Simulation summary

crystal  symmetry  system  method  remark  highest zone-center phonon frequency [cm⁻¹]  lab value
Cu7Zn  P2/m  -  GFN1-xTB (tight binding)  without LO-TO splitting  159  -
BP  P-6m2  -  rev-vdW-DF2  without LO-TO splitting  965  BP (zinc blende, F-43m): highest zone-centre phonon 794 cm⁻¹ (300 K, Raman scattering)
boron subarsenide (AsB6)  -  -  DFT-PBE  without LO-TO splitting  1001  -
HfSSe  C2/m  -  PET-MAD-S 1.6+D3(BJ) (machine-learned potential)  without LO-TO splitting  306  -
ordered Sn0.25Si0.25Ge0.5  P3m1  -  GFN1-xTB (tight binding)  without LO-TO splitting  378  -
IrMn6N2Ni  Fm-3m  -  SevenNet-l3i5 (machine-learned potential)  without LO-TO splitting  546  -
As2HgO6  P-31m  -  PBE+D4  without LO-TO splitting  691  -
ordered Ba0.5Ca0.5Mg2P2  P2/m  -  PET-OMat-S (machine-learned potential)  without LO-TO splitting  332  -
WMoS4  -  sheet, -1% biaxial strain in its plane  PET-OMAD-S (machine-learned potential)  without LO-TO splitting  454  -
GeO6PbZn2  R3  -  SevenNet-l3i5 (machine-learned potential)  without LO-TO splitting  591  -
ScTlSe2  R-3m  -1.2% uniaxial strain along [0001]  DFT-r2SCAN  without LO-TO splitting  264  -
ordered Ge0.875Si0.125  P3m1  +3% biaxial strain in the (0001) plane, other dimensions held  PET-MAD-S 1.6 (machine-learned potential)  without LO-TO splitting  373  -